W₄Mo₃ (I4/mmm) | r2SCAN | volume per atom: 15.8 A^3/atom
Mg₅ZnS₂Te₄ (P3m1) | PBEsol | Θ_D (elastic): 215.7 K
La₄NiO₈ (Cmmm), +1% [001] uniaxial strain | LDA | calculated min. direct gap: 0.600 eV
SnGe₂SeTe₂ (I4/mmm) | PET-OMat-S (machine-learned potential) | formation energy per atom: -0.19 eV atom⁻¹
Fe2NiIrGe8 (Immm) | SevenNet-l3i5 (machine-learned potential) (remark: without LO-TO splitting) | ω_max(Γ): 329 cm-1
1:2 ordered perovskite barium magnesium tantalate, P = 3 GPa | HSE06+BSE | n at 589 nm including e–h interaction: 2.192
N (nitrogen) (C2/m) | PBEsol+D3(BJ) | calculated bandgap: 7.15 eV; vs experiment: N2 (Pa-3): optical gap 8.5 eV (film, 6 K, VUV absorption)
SnZrBr₆ (C2/m) | PET-OMat-S+D3(BJ) (machine-learned potential) | isotropic shear modulus μ (Hill approximation): 8.87 GPa | E_VRH: 22.69 GPa | polycrystalline Poisson's ratio ν (Hill average): 0.280
Pb₄GeS₂Se₃ (R3̄m), (112̄0) plane strained biaxially by -1.5% | r2SCAN | total energy per atom referenced to zero strain: 4.225 meV per atom | avg. in-plane stress (+ = tension): -1.720 GPa
Ge10SSeTe8 (C2/m) | PET-OMat-S (machine-learned potential) | formation energy per atom: -0.08 eV atom⁻¹
CaPb₄S₅ (I4/m) | TM | volume per atom: 25.6 A^3/atom
La4Zn4InSn3 (Pm) | r2SCAN | avg. 1NN shell distance (Sn site): 3.201 Å
Ba₂SrMoO₆ (Fm3̄m) | PET-OMAD-S (machine-learned potential) | isotropic shear modulus μ (Hill approximation): 31.26 GPa | E_VRH: 85.73 GPa | elastic stiffness coefficient c11: 235.3 GPa | elastic stiffness coefficient c12: 48.77 GPa | elastic stiffness coefficient c44: 11.80 GPa | polycrystalline Poisson's ratio ν (Hill average): 0.371
V₄MnRu (P4/mmm), +4.5% shear deformation between [100] and [001] | PET-MAD-S 1.6 (machine-learned potential) | total energy per atom referenced to zero strain: 6.421 meV per atom | tangential stress: 3.637 GPa
CrBiTe₂ (R3̄m), P = 3 GPa | PBEsol (remark: doubtful: a reported test of magnetic order or of stability may not show what is said of it) | net magnetization: 0.00 μB per atom
Nb₇Mo (P4/mmm), (110) plane strained biaxially by +1.5% | LDA (VWN) | calculated bandgap: 0.00 eV